DFT results

| Compound | Space group | Case | Theory | Result | experiment |
|---|---|---|---|---|---|
| LuCo2As2 | I4/mmm, No. 139 | - | SevenNet-l3i5 (machine-learned potential) | isotropic shear modulus μ (Hill approximation) 30.78 GPa; isotropic Young's modulus in the Voigt–Reuss–Hill (VRH) scheme 85.74 GPa; elastic stiffness constant C11 199.0 GPa; elastic stiffness constant C12 85.80 GPa; elastic stiffness constant C13 102.5 GPa; elastic stiffness constant C33 226.2 GPa | - |
| Zn3Hg2SeTe4 | R3m, No. 160 | - | SevenNet-0 (machine-learned potential) | elastic stiffness constant C44 10.98 GPa; ν_VRH 0.362; aggregate compressional wave velocity VP 2.964 km/s; isotropic aggregate VS 1.377 km/s; elastic Debye temperature θD 146.8 K | - |
| tetragonal scheelite BiVO4 | - | - | DFT-HSE06 | calculated E_gap 3.41 eV | - |
| gupeiite (Fe3Si) | - | FM | PBEsol+SOC | density of states within about 0.4 eV of the Fermi energy 0.914 states/eV per atom; maximum spin magnetic moment on a single atom 2.468 Bohr magnetons; largest single-atom μ_orb (magnitude) 0.045 Bohr magnetons | Fe3Si (DO3 ordered, Fm-3m): ordered moment 1.35 μB (for Fe, polarized neutron diffraction) |